First-principles data

| crystal | space group | case | method | atomic volume [Å³/atom] | expt. |
|---|---|---|---|---|---|
| L10 AuCu | - | ε_[100] = -1%, uniaxial | PET-OMAD-S (machine-learned potential) | 14 | unstrained AuCu (P4/mmm): volume = 14.39 Å³/atom (diffraction) |
| LaPtGe2Sn | No. 107 | - | GGA-PBEsol | 22 | - |
| TaSi2C3 | No. 44 | - | BEEF-vdW | 12 | - |
| Ba3Ti2S6 | No. 139 | - | GGA-PBEsol | 25 | - |
| NbTiPtSe6 | No. 156 | - | rVV10 | 23 | - |
| Cs2KTlF4 | Cm | - | r²SCAN | 25 | - |
| ScZnAlO4 | No. 160 | - | GGA-PBEsol | 11 | - |
| BSe | No. 166 | +1% isotropic strain within the (0001) plane | r²SCAN+rVV10 | 17 | - |
| ordered Sc0.5Al0.5N | No. 115 | -1% isotropic strain within the (001) plane | SCAN | 12 | - |
| hexagonal Mg3BN3 | - | +0.5% isotropic strain within the (11-20) plane | vdW-DF2 | 13 | unstrained Mg3BN3 (P63/mmc): volume = 12.46 Å³/atom (diffraction) |
| ZnGeO3 ilmenite | - | -1.5% isotropic strain within the (11-20) plane | GGA-PBEsol | 10 | - |
| MgInGa4O8 | No. 216 | - | r²SCAN | 11 | - |
| CdTe | - | - | bond-order (force field) | 34 | volume = 34.01 Å³/atom (diffraction) |
| SrCaMgAsSb | Cmc21 | - | GGA-PBEsol | 29 | - |
| Cu2InBSe4 | No. 82 | - | SG4 | 20 | - |
| TaNb2Mo2Rh | No. 107 | 12 GPa | HSE | 16 | - |
| GaAl2N3 | I-4m2 | at 6 GPa | r²SCAN | 10 | - |
| CoAsO4 | No. 12 | +2.4% isotropic strain within the (100) plane | rVV10 | 11 | - |
| Ti3V2WRh3Ga3 | No. 44 | - | MACE-MPA-0 (machine-learned potential) | 14 | - |
| Hg2SiGeP4 | No. 82 | - | HSE | 22 | - |
| Ti6CdCu2 | Fmmm | - | MACE-MPA-0 (machine-learned potential) | 16 | - |
| CuPb2As3 | No. 9 | - | HSE | 27 | - |
| CuAgHgSiTe4 | No. 82 | - | r²SCAN | 30 | - |
| MgPb2Zn2Se5 | No. 119 | - | GGA-PBEsol | 29 | - |
| half-Heusler HfPtGe | No. 216 | 15 GPa | r²SCAN | 18 | - |
| Pt4Zn | No. 87 | - | MACE-MPA-0 (machine-learned potential) | 15 | - |
| Ti2NbMo5 | C2/m | - | MACE-MPA-0 (machine-learned potential) | 16 | - |
| B2GaAl2N5 | I-4m2 | - | TM | 9 | - |
| Ga4Te3SSe2 | No. 8 | - | WC | 31 | - |
| TiAuZn2 | No. 123 | - | GGA-PBEsol | 15 | - |
| Mg2GeO4 | No. 227 | ε_[001] = +3%, uniaxial | BLYP | 11 | unstrained Mg2GeO4 (Fd-3m): volume = 10.01 Å³/atom (diffraction) |
| HfTiN2O | No. 107 | - | GGA-PBEsol | 15 | - |